Simulation summary

GdNi4Sn (space group Cmmm) by LDA+U+SOC => net moment 1.18 μB per atom
tetragonal lithium zinc phosphate (space group I$\bar{4}$) by r2SCAN0 => theoretical smallest direct gap 8.277 eV
Na2AgAuF8 (space group Fmmm) by MS0 (remark: doubtful) => hole mass (harmonic mean over directions) 2.661 m_e
trigonal GaSnLiF$_6$ (space group P312) by optB88-vdW => theoretical smallest direct gap 4.168 eV
triclinic PtBaS$_6$ (space group P$\bar{1}$) by PBE0-1/3 => theoretical band gap 3.67 eV
monoclinic InAgSe$_2$O$_8$ (space group C2/m) by r2SCAN => volume 14.6 Å³ per atom
trigonal Al$_2$In$_4$PSb$_5$ (space group P3m1) by r2SCAN => lowest optical phonon at the zone centre (negative if imaginary) 25.35 cm⁻¹
rhombohedral gold(III) bromide (space group R$\bar{3}$m) by r2SCAN (remark: without LO-TO splitting) => top optical phonon 161 cm⁻¹
trigonal Ga$_2$In$_4$P$_3$As$_3$ (space group P3m1) by r2SCAN => energy of formation -0.38 eV per atom
L10 PdCu (space group P4/mmm) by r2SCAN => density 10.67 g/cm³, mean distance to the nearest neighbour 2.581 Å, lattice constant a 2.976 Å, lattice constant c 2.987 Å, mean distance from the Pd site to its 12 nearest neighbours 2.713 Å
hexagonal Nb$_3$AsP$_2$ (space group P$\bar{6}$m2) by PBEsol => volume 16.1 Å³ per atom
tetragonal K$_2$Rb$_2$OBr$_2$ (space group I4/mmm) by PBEsol => bulk modulus 16 GPa
AgPd (space group P3m1) by r2SCAN => volume 16.0 Å³ per atom
trigonal ZrAs$_2$O$_6$F$_2$ (space group P$\bar{3}$m1), 6 GPa by GW (G0W0@HSE06) => theoretical smallest direct gap 6.982 eV
trigonal Cd$_2$SrBa$_2$ (space group P$\bar{3}$m1) by MACE-MPA-0 (machine-learned potential) => shear modulus (Hill average) 9.49 GPa, Young's modulus (Hill average) 23.68 GPa, elastic constant C11 27.61 GPa, elastic constant C12 9.73 GPa, elastic constant C13 10.22 GPa, elastic constant C33 25.00 GPa
hexagonal Mn$_2$CSb (space group P6$_3$/mmc) by mBEEF => density of states within about 0.2 eV of the Fermi level 0.427 states/eV per atom, spin polarisation near the Fermi level -22.00 %, largest spin moment on one atom 2.756 μB
tetragonal AlRu$_3$Ti$_2$ (space group P4/mmm), +1.2% biaxial strain parallel to (001) by SevenNet-l3i5 (machine-learned potential) => lowest optical phonon at the zone centre (negative if imaginary) 99.46 cm⁻¹
tetragonal BiPb$_2$Sr (space group P4/mmm) by vdW-DF-C09 (remark: doubtful) => density of states within about 0.2 eV of the Fermi level 0.563 states/eV per atom
tetragonal GaLaY$_2$N (space group P4/mmm) by PBEsol => energy of formation -0.97 eV per atom
Hf3TiO8 (space group Immm) by DD-r2SCANH => theoretical band gap 4.87 eV
tetragonal Y$_4$CS$_3$ (space group I4/mmm) by PET-OMAD-S (machine-learned potential) => bulk modulus 94 GPa
monoclinic Ga$_2$In$_2$Se$_3$Te (space group Cm), +2% biaxial strain parallel to (100) by r2SCAN+D3(BJ) => lattice constant a 16.54 Å, lattice constant b 4.056 Å, lattice constant c 7.040 Å, density 5.213 g/cm³, mean distance to the nearest neighbour 2.555 Å, shortest distance from Ga to its first shell of neighbours 2.470 Å
orthorhombic strontium pyrotantalate (space group Cmcm), 20 GPa by PBEsol (remark: without LO-TO splitting) => top optical phonon 977 cm⁻¹
monoclinic Sc$_2$Se$_2$O$_6$ClF (space group Pm) by r2SCAN => static permittivity 8.5
monoclinic lead dioxide (space group C2/m) by r2SCAN => lowest optical phonon at the zone centre (negative if imaginary) 75.82 cm⁻¹
trigonal WSi$_5$C$_6$ (space group P3m1) by LDA (VWN) => density of states within about 0.4 eV of the Fermi level 0.180 states/eV per atom
tetragonal manganese mononitride, uniaxially strained by +3% along [110] by EV93 => density of states within about 0.4 eV of the Fermi level 0.356 states/eV per atom, largest spin moment on one atom 3.402 μB [experiment: unstrained MnN (theta-MnN, tetragonally distorted NaCl type, I4/mmm): ordered moment 3.3 μB (for Mn, 300 K, neutron powder diffraction)]
monoclinic FeV$_2$NbTi$_2$ (space group C2/m) by r2SCAN => shortest distance from Ti to its first shell of neighbours 2.842 Å, longest distance from Ti to its first shell of neighbours 3.151 Å
monoclinic Zn$_2$SnTl$_2$Te$_4$ (space group C2/m), cell parameters taken from Cs$_2$SnZn$_2$Te$_4$ by PBEsol => lowest optical phonon at the zone centre (negative if imaginary) 12.12 cm⁻¹
monoclinic Ga$_2$Na$_2$O$_2$SSe (space group Pm), +1% biaxial strain parallel to (001) by PBEsol => static permittivity 7.5
trigonal Sr$_2$GeSe$_3$ (space group P$\bar{3}$m1) by PBEsol => energy of formation -1.40 eV per atom
orthorhombic InYSe$_3$ (space group Pnma) by r2SCAN+D3(BJ)-ATM => energy of formation -1.39 eV per atom